Computed values

cubic Sc4NiAl (F-43m) by DFT-r2SCAN => mean atomic volume 20.2 A^3/atom
Mn3Si (I4/mmm) by DFT-r2SCAN => mean atomic volume 12.0 A^3/atom [measured: Mn3Si (Fm-3m): volume 11.67 Å³/atom (diffraction)]